DFT results

1. WSeTe [P-6m2, No. 187], under biaxial strain of +3% in the (0001) plane: PBE+D3(BJ) reciprocal of the direction-averaged inverse hole effective mass 0.786 m_0, E(ε) − E(0) 22.55 meV/atom, mean in-plane normal stress in the tension-positive convention 5.265 GPa
2. CdMg2Sb2 [P-3m1, No. 164]: DFT-PBE density of electronic states g(E) within roughly 0.2 eV on either side of the Fermi level 0.196 states/eV per atom
3. ZnGa2S2Se2 [Cmm2, No. 35]: DFT-PBE V/N 23.2 Å³/atom
4. IrCoAl2 [I4/mmm, No. 139]: DFT-PBE density of electronic states g(E) within roughly 0.2 eV on either side of the Fermi level 0.409 states/eV per atom
5. AlB5N6 [P-62m, No. 189], uniaxially strained by -1.5% along [1-100]: DFT (LDA) (remark: doubtful) electron band mass 0.94 m_0
6. Fe2PtNi2 [I4mm, No. 107]: DFT-PBEsol (remark: doubtful) net spin moment 1.37 Bohr magnetons per atom
7. cubic strontium disilicide, under biaxial strain of -4.5% in the (111) plane: DFT-r2SCAN (remark: without LO-TO splitting) highest Γ-point phonon frequency 471 cm^-1
8. C (carbon) [R-3m, No. 166]: r2SCAN+rVV10 V/N 9.0 Å³/atom [experiment: C (Fd-3m): volume 5.67 Å³/atom (293 K, diffraction)]
9. Y2Mn2N3Cl3 [P-6m2, No. 187]: PET-OMat-S (machine-learned potential) Hill shear modulus 19.74 GPa, Hill-averaged Young's modulus 52.20 GPa, second-order elastic constant C11 123.3 GPa, second-order elastic constant C12 81.19 GPa, second-order elastic constant C13 15.20 GPa, second-order elastic constant C33 50.03 GPa
10. InGaAlP3 [P3m1, No. 156], under biaxial strain of -1% in the (0001) plane: DFT-PBE (remark: doubtful: it includes the strain energy of another functional's geometry) E(ε) − E(0) 9.973 meV/atom
11. Ga2PAs [P3m1, No. 156], 33% unlike-species pairs, P3m1 ordering: r2SCAN+D3(BJ) E_f -0.47 eV per atom
12. AlB3N4 [P-6m2, No. 187]: DFT (LDA) E_f -0.92 eV per atom